Calculations on CaSn$_{2}$ in P$\bar{3}$m1 (+4.5% [11$\bar{2}$0] uniaxial strain) with DFT (LDA) yield a volume per atom of 28.5 A^3/atom.
Calculations on LaAu2Zn2 in I4/mmm with DFT-HSE06 yield a volume per atom of 21.2 A^3/atom.
Calculations on Ga$_{3}$AlSbAs$_{3}$ in P3m1 with SevenNet-l3i5 (machine-learned potential) yield a volume per atom of 25.2 A^3/atom.
With DFT-PBEsol, we obtain for Pb$_{2}$CdSe$_{2}$Te in P$\bar{3}$m1 a volume per atom of 27.8 A^3/atom.
With LAK, we obtain for Zr$_{2}$ZnIn in Pmmm a volume per atom of 21.4 A^3/atom.
Calculations on Li$_{2}$NaInCl$_{6}$ in R3 (-1.6% equibiaxial strain in (10$\bar{1}$0)) with PET-OMat-S (machine-learned potential) yield a volume per atom of 22.5 A^3/atom.
With DFT-PBEsol, we obtain for Co2AlSi in P4/mmm a volume per atom of 10.8 A^3/atom.
With PET-OMat-S (machine-learned potential), we obtain for Hf$_{2}$ZnN in P6$_{3}$/mmc (pressurized to 1.5 GPa) a volume per atom of 15.6 A^3/atom.
With DFT-HSE06, we obtain for Gd$_{2}$Ru$_{3}$Pt in R$\bar{3}$m a volume per atom of 18.0 A^3/atom.
With PET-OMat-S (machine-learned potential), we obtain for Zn$_{3}$GeAl in P6$_{3}$mc a volume per atom of 16.4 A^3/atom.
Calculations on Zr$_{3}$CuAu$_{2}$Ga$_{3}$Sn$_{3}$ in P$\bar{1}$ with DFT-r2SCAN yield a volume per atom of 18.8 A^3/atom.
With DFT-HSE06, we obtain for Ga$_{4}$NP$_{2}$Sb in P3m1 (+2% [1$\bar{1}$00] uniaxial strain) a volume per atom of 20.1 A^3/atom.
With r2SCAN+D4, we obtain for MgLa$_{4}$Cu in P4/mmm a volume per atom of 29.8 A^3/atom.
Calculations on TlInZnSiTe$_{4}$ in I222 with DFT (LDA) yield a volume per atom of 27.3 A^3/atom.
Calculations on Ba$_{2}$AuAs in R$\bar{3}$m with DFT-PBEsol yield a volume per atom of 36.0 A^3/atom.
With DFT-HSE06, we obtain for Hf3NbPd8 in Immm a volume per atom of 16.6 A^3/atom.
Calculations on Y$_{3}$Sc$_{2}$AlN$_{6}$ in Cmmm with SG4 yield a volume per atom of 12.5 A^3/atom.
Calculations on Cd5Se4Te in R3m with Stillinger-Weber (force field) yield a volume per atom of 28.9 A^3/atom.
Calculations on Re3Si4 in I4/mmm (at 8 GPa) with DFT-PBEsol yield a volume per atom of 12.6 A^3/atom.
With SevenNet-l3i5 (machine-learned potential), we obtain for MgCeCo$_{2}$P$_{2}$ in P$\bar{3}$m1 a volume per atom of 14.9 A^3/atom.
Calculations on TiZrS$_{3}$Se in Cm with r2SCAN+rVV10 yield a volume per atom of 21.8 A^3/atom.
Calculations on PbSiO4 in C2221 with DFT-r2SCAN yield a volume per atom of 14.9 A^3/atom.
Calculations on α-Zr in P63/mmc with MACE-MPA-0 (machine-learned potential) yield a volume per atom of 23.5 A^3/atom. In the lab, it shows a volume of 23.28 Å³/atom (diffraction).
Calculations on HfSnPtSe6 in R3 (+1.2% biaxial strain in the (0001) plane) with HSE06+D3(BJ) yield a volume per atom of 23.5 A^3/atom.